{"compound": "Na4HgP2", "space_group": "R-3m", "system": "at 300 K", "method": "r2SCAN+rVV10", "lattice thermal conductivity κL of an individual 100 nm crystallite along the a axis [W/mK]": 2.0, "lattice thermal conductivity along the b axis within a single 100 nm grain [W/mK]": 2.0, "intragranular κ_lat along the c axis (grain size 100 nm) [W/mK]": 1.5}
{"compound": "Mg₄NiO₅", "space_group": "C2/m", "system": "600 K", "method": "r2SCAN+U", "upper cut-off frequency enclosing 50% of the integrated spectral thermal conductivity κ(ω) [1/cm]": 118, "upper cut-off frequency enclosing 90% of the integrated spectral thermal conductivity κ(ω) [1/cm]": 377}
{"compound": "In7GaP8", "space_group": "F-43m", "system": "Ga 2p core level, reference: gallium, in space group 64", "method": "r²SCAN", "core-level-to-VBM binding energy difference [eV]": 1116.64, "core-level shift [eV]": 0.24, "initial-state term of the binding energy shift ΔEB [eV]": -0.47, "relaxation contribution to the binding energy shift [eV]": 0.70}
{"compound": "MgHgSe2", "space_group": "Pmn21", "system": "holes", "method": "HSE06 with spin–orbit coupling", "Seebeck coefficient at 600 K and a carrier concentration of 1e+18 cm⁻³ [μV/K]": 586, "Seebeck coefficient at 600 K and a carrier concentration of 1e+19 cm⁻³ [μV/K]": 388, "Seebeck coefficient at 600 K and a carrier concentration of 1e+20 cm⁻³ [μV/K]": 193, "Seebeck coefficient at 600 K and a carrier concentration of 1e+21 cm⁻³ [μV/K]": 60}
{"compound": "BaC4O4", "space_group": "I4/mcm", "method": "r²SCAN", "remark": "without LO-TO splitting", "highest Γ-point phonon frequency [1/cm]": 1820}
{"compound": "Fe10O11", "space_group": "P-1", "method": "r2SCAN+U and HSE06", "maximum polar LO phonon wavenumber [1/cm]": 604}
{"compound": "Hf₂ZrN₄", "space_group": "Cmcm", "system": "Hf 4f7/2", "method": "HSE06", "core-level-to-VBM binding energy difference [eV]": 14.13}
{"compound": "Rb2KInF6", "space_group": "Fm-3m", "system": "electrons", "method": "r2SCAN with spin–orbit coupling", "Seebeck coefficient at 600 K and a carrier concentration of 1e+18 cm⁻³ [μV/K]": -508, "Seebeck coefficient at 600 K and a carrier concentration of 1e+19 cm⁻³ [μV/K]": -312, "Seebeck coefficient at 600 K and a carrier concentration of 1e+20 cm⁻³ [μV/K]": -135}
{"compound": "Ta2NiSe5", "space_group": "Cmcm", "system": "electrons", "method": "r2SCAN with spin–orbit coupling", "remark": "The undoped crystal's own electrons and holes change the coefficient by 10 μV/K or more up to 10²⁰ per cm³ at 300 K, up to 10²¹ at 600 K and up to 10²¹ at 900 K, and the second set's often at heavier doping and lower temperature too. Those values hang on the overlap, and on giving electrons and holes the same relaxation time. r2SCAN can close a real gap. HSE06 gives these bands no gap", "maximum PF/τ at room temperature [×10¹⁰ W/(m K² s)]": 12, "maximum PF/τ at 600 K [×10¹⁰ W/(m K² s)]": 17, "maximum PF/τ at 900 K [×10¹⁰ W/(m K² s)]": 21}
{"compound": "Ca₂PtO₄", "space_group": "Cmmm", "system": "600 K", "method": "r²SCAN", "force from third-order IFCs as % of that from second-order IFCs at classical thermal displacements": 23, "% of heat-carrying phonon scattering from 4ph processes": 10, "percentage contribution of tunneling to thermal conductivity": 3}
{"compound": "CdPtF₆", "space_group": "R3̄", "system": "CB electrons", "method": "HSE06 with spin–orbit coupling", "Seebeck coefficient at 600 K and a carrier concentration of 1e+18 cm⁻³ [μV/K]": -771, "Seebeck coefficient at 600 K and a carrier concentration of 1e+19 cm⁻³ [μV/K]": -573, "Seebeck coefficient at 600 K and a carrier concentration of 1e+20 cm⁻³ [μV/K]": -375, "Seebeck coefficient at 600 K and a carrier concentration of 1e+21 cm⁻³ [μV/K]": -183}
{"compound": "calcite calcium carbonate", "method": "r²SCAN", "maximum phonon frequency [1/cm]": 1560, "maximum longitudinal phonon frequency at the Gamma point [1/cm]": 1560, "average phonon frequency [1/cm]": 543, "Debye temperature from the mean lattice vibrational frequency [K]": 1042, "largest frequency gap in the phonon band structure [1/cm]": 316, "zero-point energy (ZPE) [meV per atom]": 101.0, "lab value": "Debye temperature = 494.5 K (calcite, single crystal, 298 K, from elastic constants, Hill average from single-crystal elastic constants, ultrasonic pulse)"}
{"compound": "Ta₄BTe₈", "space_group": "Pbam", "method": "r2SCAN+rVV10", "rms vibrational amplitude of tantalum along a single axis at T = 0 K [Å]": 0.029, "rms vibrational amplitude of boron along a single axis at T = 0 K [Å]": 0.053, "rms vibrational amplitude of tellurium along a single axis at T = 0 K [Å]": 0.037}
{"compound": "TiGe₂O₆", "space_group": "C2/c", "system": "300 K", "method": "r²SCAN", "median free path ℓ of the phonons that carry heat [nm]": 6.2, "median group velocity vg of the heat carriers [km s⁻¹]": 2.8, "median phonon lifetime (heat-carrying modes) [ps]": 2.6}
{"compound": "TlAs₂O₆", "space_group": "P3̄1m", "method": "r²SCAN", "constant-volume specific heat capacity at 298 K [kJ/(kg K)]": 0.352}
{"compound": "BaAg₂SiTe₃Se", "space_group": "P1", "system": "hole carriers", "method": "r2SCAN with spin–orbit coupling", "remark": "The undoped crystal's own electrons and holes change the coefficient by 10 μV/K or more up to 10¹⁹ per cm³ at 600 K and up to 10¹⁹ at 900 K, and the second set's often at heavier doping and lower temperature too. Those values hang on the gap, and on giving electrons and holes the same relaxation time. r2SCAN usually makes a gap too narrow. HSE06 gives these bands a gap of 0.55 eV", "Seebeck coefficient at 600 K and a carrier concentration of 1e+18 cm⁻³ [μV/K]": 98, "Seebeck coefficient at 600 K and a carrier concentration of 1e+19 cm⁻³ [μV/K]": 230, "Seebeck coefficient at 600 K and a carrier concentration of 1e+20 cm⁻³ [μV/K]": 96}
{"compound": "Ba₆TeS₅", "space_group": "C2/m", "method": "r2SCAN+rVV10", "rms vibrational amplitude of barium along a single axis at T = 298 K [Å]": 0.105, "rms vibrational amplitude of tellurium along a single axis at T = 298 K [Å]": 0.104, "rms vibrational amplitude of sulfur along a single axis at T = 298 K [Å]": 0.110}
{"compound": "CdGaSbS", "space_group": "R3m", "method": "r2SCAN+rVV10 and r2SCAN", "remark": "signs depend on the cell's orientation", "piezoelectric coefficient d15 [pC/N]": 0.7, "piezoelectric coefficient d22 [pC/N]": -0.1, "piezoelectric coefficient d31 [pC/N]": -0.1, "piezoelectric coefficient d33 [pC/N]": -2.0}
{"compound": "Sc2CoAl4Ge2", "space_group": "I4/mmm", "method": "r²SCAN", "phonon energy at 50% accumulation of the 77 K electrical resistivity [meV]": 20}
{"compound": "CaSnO3", "space_group": "Pnma", "method": "r²SCAN", "S11 at 0 K [1/TPa]": 4.33, "S22 at 0 K [1/TPa]": 4.39, "S33 at 0 K [1/TPa]": 4.99, "S12 at 0 K [1/TPa]": -1.00, "S13 at 0 K [1/TPa]": -1.56, "S23 at 0 K [1/TPa]": -1.20}
{"compound": "ZrV₃O₉", "space_group": "Cc", "method": "r2SCAN+U and HSE06", "remark": "signs depend on the cell's orientation", "piezoelectric stress constant (e11) [C/m2]": -0.18, "piezoelectric stress constant (e12) [C/m2]": -0.20, "piezoelectric stress constant (e13) [C/m2]": -0.10, "piezoelectric stress constant (e15) [C/m2]": -0.09, "piezoelectric stress constant (e24) [C/m2]": 0.00, "piezoelectric stress constant (e26) [C/m2]": 0.08}
{"compound": "BaAl₂Te₂Se₂", "space_group": "Cccm", "method": "r2SCAN+rVV10", "energy above hull (E_hull) [meV per atom]": 25, "cohesive energy [eV per atom]": 4.14, "density [g/cm^3]": 4.46, "formation energy per atom including spin-orbit coupling [eV per atom]": -1.258}
{"compound": "La₄Bi₂O₉", "space_group": "P1", "system": "CB electrons", "method": "HSE06 with spin–orbit coupling", "Seebeck coefficient at 600 K and a carrier concentration of 1e+18 cm⁻³ [μV/K]": -643, "Seebeck coefficient at 600 K and a carrier concentration of 1e+19 cm⁻³ [μV/K]": -446, "Seebeck coefficient at 600 K and a carrier concentration of 1e+20 cm⁻³ [μV/K]": -252, "Seebeck coefficient at 600 K and a carrier concentration of 1e+21 cm⁻³ [μV/K]": -87}
{"compound": "β-pentalithium aluminate", "system": "300 K", "method": "r²SCAN", "median free path ℓ of the phonons that carry heat [nm]": 25, "median group velocity vg of the heat carriers [km s⁻¹]": 4.6, "median phonon lifetime (heat-carrying modes) [ps]": 4.5}
{"compound": "baddeleyite-type niobium oxynitride", "space_group": "P2₁/c", "method": "r²SCAN", "rms vibrational amplitude of niobium along a single axis at T = 298 K [Å]": 0.049, "rms vibrational amplitude of oxygen along a single axis at T = 298 K [Å]": 0.070, "rms vibrational amplitude of nitrogen along a single axis at T = 298 K [Å]": 0.061}
{"compound": "Li2B2O4(OH)4", "space_group": "P21/c", "method": "r2SCAN+rVV10", "volume per atom [Å3/atom]": 8.3, "lab value": "volume = 8.73 Å³/atom (diffraction)"}
{"compound": "RbY(SeO₃)Cl₂", "space_group": "P1̄", "method": "r²SCAN", "pressure derivative of the highest mode frequency [cm-1/GPa]": 10.0, "mode Grüneisen parameter of the highest-frequency phonon": 0.27, "lowest Grüneisen parameter among modes from 50 cm-1 upward": -0.8, "bulk modulus [GPa]": 23}
{"compound": "BaSrY₄O₈", "space_group": "Pmc2₁", "method": "HSE06", "ε_inf": 3.74, "refractive index n": 1.93, "optical birefringence": 0.034, "sub-bandgap reflectance": 0.101, "electronic polarizability [Å³ per formula unit]": 24.1}
{"compound": "Ba₃Sb₂ (tribarium diantimonide)", "space_group": "P3̄m1", "method": "r2SCAN+rVV10", "constant-volume specific heat capacity at 298 K [kJ/(kg K)]": 0.188}
{"compound": "Sr₃ScCrO₆", "space_group": "R3̄c", "system": "300 K", "method": "r2SCAN+U", "frequency below which phonons contribute 50% of κL in 100 nm grains [1/cm]": 117, "frequency below which phonons contribute 90% of κL in 100 nm grains [1/cm]": 344}
{"compound": "Sr₃LaRhO₆", "space_group": "R3̄c", "system": "600 K", "method": "r²SCAN", "upper cut-off frequency enclosing 50% of the integrated spectral thermal conductivity κ(ω) [1/cm]": 63, "upper cut-off frequency enclosing 90% of the integrated spectral thermal conductivity κ(ω) [1/cm]": 214}
{"compound": "Y₂Mo₃O₁₂ (yttrium molybdate)", "space_group": "Pba2", "method": "r²SCAN", "average on-site force constant of Y [N/m]": 206, "average on-site force constant of Mo [N/m]": 991, "average on-site force constant of O [N/m]": 261}